DFT results

Q: What does GW (G0W0 from LDA) give for AlBN2 (space group P-6m2) (at 2 gigapascals)?
A: The calculated bandgap energy is 3.49 eV.

Q: What does DFT (PBEsol) give for AlIn3P2As2 (space group Cm)?
A: The calculated bandgap energy is 0.53 eV.

Task: estimate the B3LYP result for ZnLaSbO (space group P4/nmm).
Answer: calculated bandgap energy 0.97 eV

Task: estimate the DFT (LDA) result for TaNaN2 (space group R-3m) (+4.5% (0001) biaxial strain, out-of-plane dimension fixed).
Answer: calculated bandgap energy 1.48 eV

Task: estimate the r2SCAN+rVV10 result for AlNi2Co (space group R-3m).
Answer: calculated bandgap energy 0.00 eV

Q: What does hybrid DFT (HSE06) give for Al2Ga3P3As2 (space group Imm2)?
A: The calculated bandgap energy is 2.18 eV.

Q: What does DFT (r2SCAN) give for AlMn3Pt4 (space group Im-3m) (remark: not the ground state)?
A: The calculated bandgap energy is 0.00 eV.

Measurements on Ga2AlN3 (alloy, P63mc) find a band gap of 4.09 eV (film, photoluminescence peak).
Q: What does TASK give for Ga2AlN3 (space group Immm) (-3% uniaxial strain along [100], other dimensions held)?
A: The calculated bandgap energy is 2.65 eV.

Q: What does DFT (PBEsol) give for Rb4AsF (space group R-3m)?
A: The calculated bandgap energy is 0.00 eV.

Task: estimate the GFN1-xTB (tight binding) result for W3NbS3Se5 (space group Cm) (under uniaxial strain of -0.5% in the [001] direction).
Answer: calculated bandgap energy 0.00 eV

Task: estimate the DFT (PBE) result for SnGeCS (space group R3m).
Answer: calculated bandgap energy 0.00 eV

As measured, ZrO2 (phase not stated) has a band gap of 5.8 eV (gate oxide).
Task: estimate the DFT (PBE) result for ZrO2 (space group I41/amd) (constrained to the TiO2 lattice).
Answer: calculated bandgap energy 4.00 eV

Task: estimate the hybrid DFT (HSE06) result for CuSbTe2 (space group P-4m2).
Answer: calculated bandgap energy 0.00 eV

Task: estimate the DFT (PBEsol) result for La4BiSb3 (space group Pm-3m) (-2.25% uniaxial strain along [001]).
Answer: calculated bandgap energy 0.00 eV

In the lab, AlAgS2 (I-42d) shows a band gap of 3.13 eV (chalcopyrite).
Q: What does DFT (r2SCAN) give for chalcopyrite AlAgS2?
A: The calculated bandgap energy is 2.46 eV.

Experimentally, unstrained SiO2 (amorphous, fused silica) has a band gap of 8.9 eV.
Task: estimate the PBE+D3(BJ) result for beta-tridymite SiO2 (space group P63/mmc) (-1.6% biaxial strain in the (10-10) plane).
Answer: calculated bandgap energy 5.45 eV

Task: estimate the DFT (LDA) result for Al3InP2As2 (space group Pm) (+2.4% equibiaxial strain in (001)).
Answer: calculated bandgap energy 0.97 eV

Task: estimate the hybrid DFT (HSE06) result for TaPb2ScO6 (space group Pmm2) (+1% (001) biaxial strain, out-of-plane dimension fixed).
Answer: calculated bandgap energy 3.49 eV

Task: estimate the DFT (PBE) result for SrCsF3 (space group Pm-3m).
Answer: calculated bandgap energy 6.66 eV

Task: estimate the HSE06@PBE result for Ta2LuLaO8 (space group C2) (-3.6% (100) biaxial strain, out-of-plane dimension fixed).
Answer: calculated bandgap energy 5.94 eV

Q: What does DFT (PBEsol) give for TiCs2Cl3Br3 (space group R3m)?
A: The calculated bandgap energy is 1.64 eV.

Task: estimate the rev-vdW-DF2 result for InGa2PBi2 (space group I-4m2) (+1.5% equibiaxial strain in (001)).
Answer: calculated bandgap energy 0.00 eV

Q: What does DFT (PBE) give for Ni8CoFe3 (space group P2/m)?
A: The calculated bandgap energy is 0.00 eV.

As measured, Zn0.5Mg0.5Ga2O4 (alloy, spinel, Fd-3m) has an optical gap of 4.75 eV (single crystal, pseudo-direct, optical absorption).
Q: What does PW91 give for MgZnGa4O8 (space group F-43m)?
A: The calculated bandgap energy is 2.58 eV.

Task: estimate the DFT (LDA) result for ordered Cd0.5Hg0.5Te (space group R3m) (uniaxial [1-100] strain of -1.5%, laterally clamped).
Answer: calculated bandgap energy 0.00 eV

Q: What does GW (G0W0 from PBE) give for Zn3S2Se (space group P3m1)?
A: The calculated bandgap energy is 2.42 eV.

Q: What does DFT (PBE) give for a sheet of ZrSSe?
A: The calculated bandgap energy is 0.73 eV.

Task: estimate the hybrid DFT (HSE06) result for ZrSrO3 (space group Pm-3m) (at 20 gigapascals).
Answer: calculated bandgap energy 5.11 eV

Experimentally, TaBiBa2O6 (R-3) has a band gap of 3.2 eV (film, 40 nm, optical absorption).
Q: What does HSE06@PBE give for TaBiBa2O6 (space group Pmm2) (under uniaxial strain of +2% in the [001] direction)?
A: The calculated bandgap energy is 3.03 eV.

Measurements on unstrained SiC (4H, P63mc) find a band gap of 3.1 eV (298 K).
Q: What does GW (G0W0 from PBE) give for 4H-SiC (space group P63mc) (+2.4% biaxial strain in the (0001) plane)?
A: The calculated bandgap energy is 2.87 eV.

Q: What does PBE0@PBE give for NbTaO5 (space group Pmm2) (applied [010]–[100] shear of +1.8%)?
A: The calculated bandgap energy is 4.56 eV.

Q: What does revPBE give for PdIrMn2 (space group C2/m)?
A: The calculated bandgap energy is 0.00 eV.